DFT results

With GGA-PBE, we obtain for Ga2PSb in P-4m2 a formation energy per atom of -0.22 eV/atom.

Calculations on SnGeO4 in Cmmm (biaxial ε∥ = +3%, (001) plane) with rigid-ion Morse (force field) yield an atomic volume of 11.1 Å3/atom.

With GGA-PBEsol, we obtain for HgB2CSi in Pmn21 an atomic volume of 13.5 Å3/atom.

Calculations on Cs2PtCl4 in P4/mmm with r²SCAN yield an atomic volume of 37.2 Å3/atom. Measurements on Cs2PtCl4 (Cmcm) find a volume of 37.50 Å³/atom (diffraction).

With SevenNet-l3i5 (machine-learned potential), we obtain for alpha-GaPO4 a formation energy per atom of -2.12 eV/atom. As measured, it has a formation enthalpy of -1413 kJ/mol (trigonal).

With r²SCAN, we obtain for HfO2 in P4_2/nmc (P = 2 GPa) (remark: without LO-TO splitting) a highest Γ-point phonon frequency of 682 cm⁻¹. Experimentally, HfO2 (monoclinic, P21/c) at ambient pressure has a highest zone-centre phonon of 774 cm⁻¹ (highest Raman-active mode, Raman spectroscopy).

With PET-OMAD-S (machine-learned potential), we obtain for Ga3PSb2 in P3m1 (uniaxial strain ε = +2% along [11-20]) a ΔE vs. the undeformed cell of 2.278 meV/atom and a longitudinal stress in uniaxial tension (+) or compression (−) of 1.440 GPa.

Calculations on Ca3SiSe in P3m1 with r²SCAN yield an a of 4.695 Å, a length of lattice vector c of 7.512 Å, a mass per unit volume of 2.631 g cm⁻³ and an average nearest-neighbor distance ⟨dNN⟩ of 2.962 Å.

With PW91, we obtain for ZrSbH3 in Cmcm an electronic density of states near the Fermi level (within about 0.2 eV) of 0.231 states/eV per atom.

With PBE+U, we obtain for Cs3V3C2O12 in P-62m an a of 9.467 Å and a length of lattice vector c of 3.668 Å.

With GGA-PBE, we obtain for CrWN2 in P-6m2 (remark: not the ground state) a formation energy per atom of -0.31 eV/atom.

With GGA-PBEsol, we obtain for Hf2TiVO8 in P2 (uniaxial strain ε = -2.4% along [010]) a maximum distance from Hf to its first-shell neighbors of 2.096 Å and a mean strain normal to the load axis of 1.052 %.

With GGA-PBEsol, we obtain for a sheet of PdTa2S4Se2 (+1% biaxial strain in its plane) an electronic density of states near the Fermi level (within about 0.2 eV) of 0.135 states/eV per atom.

Calculations on HfSnO4 in Pm with PBE0@PBE yield a calculated band gap of 4.40 eV.

With MACE-MPA-0 (machine-learned potential), we obtain for SnGe2Sb2S6 in R3m (remark: doubtful: it includes the strain energy of another functional's geometry) a formation energy per atom of -0.21 eV/atom.

With GGA-PBE, we obtain for SnGeSi2O8 in Imm2 (at 5 GPa) a calculated band gap of 2.82 eV.

Calculations on Pd in Fm-3m with EAM (force field) yield an arithmetic mean of the Voigt and Reuss shear moduli of 49.38 GPa, a VRH-averaged elastic modulus E of 136.6 GPa, an elastic constant C11 of 232.8 GPa, an elastic constant C12 of 175.7 GPa and an elastic constant C44 of 71.29 GPa. Experiment gives it a shear modulus of 46.15 GPa (cubic, 298 K), a Young's modulus of 117 GPa (fcc), a C11 of 227.1 GPa (single crystal, 300 K), a C12 of 175.2 GPa (280 K) and a C44 of 71.73 GPa (fcc, single crystal, 300 K, adiabatic).

Calculations on NiBrI in R3m with PBE+D3(BJ) yield a formation energy per atom of -0.49 eV/atom.

With GGA-PBEsol, we obtain for Ge3Si3N8 in Imm2 (biaxial ε∥ = +1%, (001) plane) an atomic volume of 9.2 Å3/atom.

With rev-vdW-DF2, we obtain for WMoSe4 in P-6m2 (-3.6% equibiaxial strain in (0001), other strain components zero) an average nearest-neighbor distance ⟨dNN⟩ of 2.521 Å, a shortest Se–neighbor distance in the first coordination shell of 2.516 Å and a maximum distance from Se to its first-shell neighbors of 2.525 Å.

With r²SCAN, we obtain for CoFe in R-3m an electronic density of states near the Fermi level (within about 0.2 eV) of 0.754 states/eV per atom, an average Fermi velocity of 3.559 10⁵ m/s, a spin polarization near EF of -67.44 % and a largest on-site spin moment of 2.745 μ_B. In the lab, CoFe (CuZn type, Pm-3m) shows an ordered moment of 3 μB (for Fe, ordered state).

Calculations on Ga3PAsSb in P3m1 (using the In3PAsSb cell parameters) with GGA-PBE yield a compression modulus of 16 GPa.

Calculations on Na6Fe2O5 in P4_2/mnm with PBE+U yield a formation energy per atom of -1.50 eV/atom.

Calculations on hexagonal WC in P-6m2 with PET-MAD-S 1.6 (machine-learned potential) yield a lowest zone-center optical phonon frequency (negative if imaginary) of 568.6 cm⁻¹.

With GGA-PBE, we obtain for Li2PdCd in Fm-3m (using the Li2PdAg cell parameters) (remark: doubtful) an average Fermi velocity of 9.037 10⁵ m/s.

With GGA-PBEsol, we obtain for In3Ga2PAs4 in R3m an atomic volume of 25.4 Å3/atom.

Calculations on H2NbBiO6 in R-3 with GGA-PBEsol yield a calculated band gap of 0.82 eV.

With SevenNet-0 (machine-learned potential), we obtain for Pb2Hg2SeTe3 in Pm an atomic volume of 35.3 Å3/atom.

With GGA-PBE, we obtain for MgSnSTe in P4/mmm (P = 0.5 GPa) an a of 4.122 Å, a length of lattice vector c of 6.077 Å, a mass per unit volume of 4.867 g cm⁻³, an average nearest-neighbor distance ⟨dNN⟩ of 2.915 Å, a shortest Mg–neighbor distance in the first coordination shell of 2.915 Å and a maximum distance from Mg to its first-shell neighbors of 3.039 Å.

With PBE+U, we obtain for DyMn4Co3O12 in Im-3 a formation energy per atom of -1.95 eV/atom.

Calculations on MnFePtCo5 in Pmmm (under uniaxial strain of -3.6% in the [001] direction, other dimensions fixed) with GGA-PBEsol (remark: doubtful) yield a magnetization M of 1.28 μB per atom.

With vdW-DF, we obtain for B1 LiCl an atomic volume of 18.1 Å3/atom. In experiments on it, the volume is 17.00 Å³/atom (diffraction).